Calculated properties

Task: estimate the revPBE+D3(BJ) result for GaAl$_2$Sb$_3$ (No. 156).
Answer: calculated E$_g$ (direct) 0.466 eV

Q: What does PBEsol0 give for Ca2ZrSnO6 (I4/m) (on the lattice of Ca2ZrTiO6)?
A: The calculated E$_g$ (direct) is 6.835 eV.

Q: What does DFT-LDA give for ordered In$_{0.5}$Ga$_{0.5}$P$_{0.5}$As$_{0.5}$ (No. 160) (+2.4% biaxial strain parallel to (0001)) (remark: doubtful: the gap is so narrow that the bands may be crossed or inverted)?
A: The calculated E$_g$ (direct) is 0.040 eV.

Q: What does HSE give for ordered W$_{0.5}$Mo$_{0.5}$SeTe (No. 156) (under uniaxial strain of -2.4% in the [1-100] direction)?
A: The calculated E$_g$ (direct) is 1.780 eV.

Task: estimate the HSE06@PBE result for GeSi$_2$O$_6$ (No. 5) (under uniaxial strain of +1% in the [100] direction).
Answer: calculated E$_g$ (direct) 6.640 eV

Q: What does HSE06@PBE give for BaSrHfSnO$_6$ (No. 216) (under uniaxial strain of +1.5% in the [110] direction)?
A: The calculated E$_g$ (direct) is 5.814 eV.

Task: estimate the GGA-PBEsol result for wurtzite Si$_{0.5}$Ge$_{0.5}$.
Answer: calculated E$_g$ (direct) 0.319 eV

Task: estimate the TPSS result for anatase hafnium(IV) oxide.
Answer: calculated E$_g$ (direct) 4.852 eV
In experiments on HfO2 (monoclinic, P21/c), the smallest direct gap is 5.61 eV (powder, 300 K, diffuse reflectance).